First-principles data

Mo3WS8 [Imm2] by PET-OMat-S+D3(BJ) (machine-learned potential) => volume 18 Å³ per atom
perovskite-type Mn4C, (111) biaxial strain, ε = -2% by TPSS (remark: doubtful) => net moment 0.0 μB per atom
NaLiFeF4 [Imma] by PBE+U => energy of formation -2.9 eV per atom
Cd2Zn6S5Se3 [#156], (11-20) biaxial strain, ε = +1.5% by HSE06@PBE => calculated smallest direct gap 1.536 eV
IrCu2Al6 [#10], at 8 GPa by DFT (r2SCAN) => volume 15 Å³ per atom
InGa3Se4 [P3m1], +2.4% uniaxial strain along [11-20] by revPBE+D3(BJ) => energy relative to the unstrained cell 4.099 meV/atom, uniaxial stress, positive in tension 1.652 GPa
NaNbO2 [#194] by optB88-vdW => calculated band gap 1.5 eV
Li2GaAlO4 [#20], (001) biaxial strain, ε = +2% by DFT (PBE) => volume 11 Å³ per atom
NaPb2LaTi4O12 [#111] by DFT (PBE) => lattice constant a 5.539 Å, lattice constant c 7.921 Å, density 6.559 g/cm³, mean distance to the nearest neighbour 2.098 Å
Pb4SeSTe2 [#123] by hybrid DFT (HSE06) => calculated smallest direct gap 0.445 eV
Ga4Sb3Bi [#8], Cm ordered phase, 46% dissimilar pairs by DFT (PBEsol) => density 6.049 g/cm³, mean distance to the nearest neighbour 2.656 Å, lattice constant a 14.32 Å, lattice constant b 8.691 Å, lattice constant c 10.39 Å, β of the conventional cell 133.5 °
Tl2MnCoBr6 [#164], (0001) biaxial strain, ε = +2.25% by PET-OMat-S (machine-learned potential) => energy relative to the unstrained cell 2.613 meV/atom, mean in-plane stress, positive in tension 0.553 GPa
MnBi2S4, nanosheet by DFT (PBEsol) => mean distance to the nearest neighbour 2.649 Å, height between the outermost atoms 9.515 Å, lattice constant a 3.880 Å, mean distance from the S site to its 3 nearest neighbours 2.643 Å
layered perovskite Sr2MoO4 [#139], ε_[110] = -1.2%, uniaxial by WC => calculated band gap 0.0 eV [measured: unstrained Sr2MoO4 (I4/mmm): band gap 0 eV (a metal, no gap)]
RbAlBr4 [#14] by PET-OMat-S (machine-learned potential) => volume 33 Å³ per atom
InBN2 [#12] by rev-vdW-DF2 => volume 11 Å³ per atom
ZrGeSiO6 [#3] by DFT (r2SCAN) => energy of formation -2.7 eV per atom
CuGaHfTiO6 [#146] by DFT (PBE) (remark: doubtful) => mean electron mass 2.70 electron masses
AuCuIn [#216] by DFT (PBEsol) => volume 20 Å³ per atom
MgSiN2 [#156] by SevenNet-l3i5 (machine-learned potential) => elastic constant C44 46.77 GPa, Poisson's ratio (Hill average) 0.317, longitudinal speed of sound in a polycrystal 9.151 km/s, transverse speed of sound in a polycrystal 4.739 km/s, elastic Debye temperature 705.7 K [measured: MgSiN2 (Pna21): Poisson's ratio 0.237 (ceramic), longitudinal speed of sound 10.33 km/s (polycrystal), transverse speed of sound 5.99 km/s (polycrystal), Debye temperature 900 K (polycrystal, from elastic constants)]
Mg2GeSiO6 [#146] by rigid-ion Morse (force field) => elastic constant C44 63.82 GPa
Mn3Fe3Sn2 [#187] by DFT (PBEsol) => density of states within about 0.2 eV of the Fermi level 0.788 states/eV per atom, spin polarisation near the Fermi level 27.79 %, largest spin moment on one atom 1.869 μB
orthorhombic CaTiO3 [#62], ε_[001] = +0.5%, uniaxial by PET-MAD-S 1.6 (machine-learned potential) => volume 11 Å³ per atom [measured: unstrained CaTiO3 (Pnma): volume 11.17 Å³/atom (diffraction)]
Na2TiF6 [#164] by LDA+U => calculated smallest direct gap 5.022 eV